Within GGA-PBEsol, rock-salt GaAs [Fm-3m] is found to have a density of states N(E) averaged over approximately E$_{F}$ ± 0.4 eV of 0.501 states/eV per atom.
$\mathrm{Mn_{Mg}}$ (site 6 of 6) in orthorhombic Mg$_{4}$YCu [Cmmm, No. 65] (1 in every 32 substituted) was studied in r2SCAN+rVV10, where its density of states N(E) averaged over approximately E$_{F}$ ± 0.4 eV equals 0.506 states/eV per atom, its electron spin polarization in an energy window around E$_{F}$ equals -1.90 %, its net spin magnetic moment per cell equals 4.12 μB and its maximum local spin moment equals 4.362 μB.
$\mathrm{Sb_{S}}$ in 1T-niobium disulfide (1 in every 18 substituted) was studied in optB88-vdW, where its density of states N(E) averaged over approximately E$_{F}$ ± 0.4 eV equals 0.504 states/eV per atom.
Within GGA-PBEsol, orthorhombic Sr$_{2}$Rh$_{4}$BiSb$_{3}$ [C222, No. 21] is found to have a density of states N(E) averaged over approximately E$_{F}$ ± 0.4 eV of 0.667 states/eV per atom.
$\mathrm{Li_{V}}$ in D022 vanadium trialuminide [I4/mmm, No. 139] (1 in every 9 substituted) was studied in optB88-vdW, where its density of states N(E) averaged over approximately E$_{F}$ ± 0.4 eV equals 0.314 states/eV per atom.
Within GGA-PBEsol, a neutral Rh interstitial in Sc2Rh5P2 [P4/mmm] (36-atom cell) is found to have a density of states N(E) averaged over approximately E$_{F}$ ± 0.4 eV of 0.456 states/eV per atom.
hexagonal MnNi$_{3}$ [P6$_{3}$/mmc, No. 194] was studied in r²SCAN, where its density of states N(E) averaged over approximately E$_{F}$ ± 0.4 eV equals 0.683 states/eV per atom, its electron spin polarization in an energy window around E$_{F}$ equals -46.59 % and its maximum local spin moment equals 3.667 μB. Experimentally, MnNi3 (Pm-3m) has an ordered moment of 3.5 μB (for Mn, neutron diffraction).
$\mathrm{Zn_{In}}$ (site 2 of 2) in tetragonal Y$_{12}$In$_{3}$Al [P4/mmm, No. 123] (1 in every 6 substituted) was studied in HSE, where its density of states N(E) averaged over approximately E$_{F}$ ± 0.4 eV equals 1.049 states/eV per atom.
trigonal Hf$_{4}$SSe$_{5}$Te$_{2}$ [P3m1, No. 156] was studied in mTASK, where its density of states N(E) averaged over approximately E$_{F}$ ± 0.4 eV equals 0.094 states/eV per atom.
orthorhombic La$_{2}$ZnAg$_{7}$ [Amm2, No. 38] was studied in r²SCAN, where its density of states N(E) averaged over approximately E$_{F}$ ± 0.4 eV equals 0.599 states/eV per atom.
Within GGA-PBEsol, neutral $\mathrm{Cu_{i}}$ in orthorhombic SnSi$_{7}$C$_{2}$Ge$_{6}$ [Imm2, No. 44] (supercell size: 32 atoms) is found to have a density of states N(E) averaged over approximately E$_{F}$ ± 0.4 eV of 0.218 states/eV per atom.
$\mathrm{N_{Se}}$ in hexagonal Zr$_{5}$Sb$_{3}$Se [P6$_{3}$/mcm, No. 193] (1 in every 4 substituted) was studied in SOGGA, where its density of states N(E) averaged over approximately E$_{F}$ ± 0.4 eV equals 0.536 states/eV per atom.